Computed values

According to TPSS, a sheet of MnBi2Te4 (space group R-3m) (2 layers thick) has a largest spin moment on one atom of 4.188 μB.
At the HSE06 level, the (11-20) face of CuCrS2 (copper chromium disulfide) (space group R3m) (3.5 Å slab) shows a largest spin moment on one atom of 3.345 μB.
According to PW91, Ni4SiGeO8 (space group F-43m) has a largest spin moment on one atom of 1.599 μB.
At the optB88-vdW level, Ti2Cl3I2Br (space group Pm) shows a largest spin moment on one atom of 0.000 μB and an energy of mixing from Ti2Cl3I3 and Ti2Cl3Br3 in the Pm structure of 4.816 meV/atom.
At the PBEsol level, a sheet of FeNi2Br6 (space group C2/m) (2 layers thick) shows a largest spin moment on one atom of 3.537 μB.
At the PBEsol level, the neutral Cl vacancy (VCl) in rock-salt rubidium chloride (space group Fm-3m) (32-atom simulation cell) shows a largest spin moment on one atom of 0.011 μB.
According to PBE, LiCoF4(010) surface (space group P2_1/c) (4.8 Å slab) (remark: not the ground state) has a largest spin moment on one atom of 3.049 μB.
According to PBE, Mo substituting for Ta (MoTa) in ferroelectric lithium metatantalate (substituted fraction x = 1/8) (remark: doubtful) has a largest spin moment on one atom of 0.727 μB.
According to PBEsol, L12 Pd3Fe(111) surface (space group Pm-3m) (4.4 Å slab) has a largest spin moment on one atom of 3.263 μB.
According to LDA, orthorhombic chromous iodide (remark: doubtful) has a largest spin moment on one atom of 4.085 μB. When it is measured, the ordered moment is 2.95 μB (for Cr, 8 K, time-of-flight neutron powder diffraction).
At the PBE+D3(BJ) level, B substituting for Be (BBe) in BeBr2 (beryllium dibromide) (space group C2/c) (substituted fraction x = 1/10) (remark: doubtful) shows a largest spin moment on one atom of 0.353 μB.
According to PBEsol, MnO2 (manganese(IV) oxide) (space group P4_2nm) has a largest spin moment on one atom of 2.437 μB. Experiment gives MnO2 (P42/mnm) an ordered moment of 2.34 μB (for Mn).
At the r2SCAN level, a sheet of NiO8ICl (space group R3) (1L nanosheet) shows a largest spin moment on one atom of 1.661 μB.
At the PBEsol level, a neutral Hf vacancy (site 1 of 2) in Hf3ZrO8 (space group Amm2) (24-atom cell) (remark: doubtful) shows a largest spin moment on one atom of 0.632 μB.
At the LDA level, AgCrSeTe(11-20) surface (space group R3m) (5.6 Å slab) shows a largest spin moment on one atom of 2.853 μB.
According to r2SCAN, CrVO3 (space group R3c) (remark: not the ground state) has a largest spin moment on one atom of 2.967 μB.
At the LDA level, a neutral native O interstitial (O_i) in WO3 (tungstia) (space group P-42_1m) (32-atom simulation cell) (remark: doubtful) shows a largest spin moment on one atom of 1.422 μB.
At the HSE06 level, the (001) face of hübnerite (manganese tungsten oxide) (10.0 Å slab) shows a largest spin moment on one atom of 4.525 μB.
At the r2SCAN level, ZnVF5 (space group C2/c) shows a largest spin moment on one atom of 1.872 μB.
According to PBEsol, Ba2TiMnO6 (space group Fm-3m) (remark: not the ground state) has a largest spin moment on one atom of 2.581 μB.
At the LDA level, a sheet of Li2ReCl6 (space group R-3) (2 layers thick) shows a largest spin moment on one atom of 2.200 μB.
At the r2SCAN level, MoPO5 (space group P4/n) shows a largest spin moment on one atom of 0.872 μB.
According to PBE, LaBi2FeO6 (space group R3) has a largest spin moment on one atom of 4.007 μB.
At the PBEsol level, N substituting for O (NO) (site 5 of 6) in HfZr3O8 (space group Pmm2) (substituted fraction x = 1/16) (remark: doubtful) shows a largest spin moment on one atom of 0.426 μB.